At the LDA level, Ag₈Ge (space group I4/mmm, tetragonal) shows a formation energy of 0.03 eV/atom. At the r²SCAN level, Ca₂O₅Pd₃ (space group Cmmm, orthorhombic) (15 GPa) shows a volume of 11.5 Å³/atom. According to GGA-PBEsol, Au₂CoSn (space group F4̄3m, cubic) has a formation energy of 0.16 eV/atom. According to HSE12s, EuMg₅ (space group Cmmm, orthorhombic) (remark: not the ground state) has a volume of 26.6 Å³/atom. In experiments on EuMg5 (P63/mmc), the volume is 28.07 Å³/atom (diffraction). According to GGA-PBEsol, Pt₂S₃Te (space group P1̄, triclinic) (0.5 GPa) has a longest distance from Pt to its first shell of neighbours of 2.634 Å and a change in volume of -2.011 %. At the optB88-vdW+U level, Al₂AuCuSe₄ (space group I4̄, tetragonal) (2 GPa) shows a theoretical band gap of 1.03 eV. At the HSE06 level, Co₂Cu₂In₃Sb₃ (space group P3m1, trigonal) shows a lowest optical phonon at the zone centre (negative if imaginary) of 47.88 cm⁻¹. According to r²SCAN, Au₃V₂ (space group I4/mmm, tetragonal) has a volume of 15.7 Å³/atom. According to WC, MgZnPt6 (space group Fm-3m) (-2.4% biaxial strain in the (111) plane, other dimensions held) has a theoretical band gap of 0.00 eV. At the HSE06 level, Cs₃FH₂ (space group Cmmm, orthorhombic) shows a volume of 30.6 Å³/atom. According to PET-MAD-S 1.6 (machine-learned potential), Al3P2As (space group C2/m) (C2/m order) has a volume of 16.9 Å³/atom. According to PET-OMAD-S (machine-learned potential), CSiSn₃ (space group Ima2, orthorhombic) has a lowest optical phonon at the zone centre (negative if imaginary) of 14.09 cm⁻¹.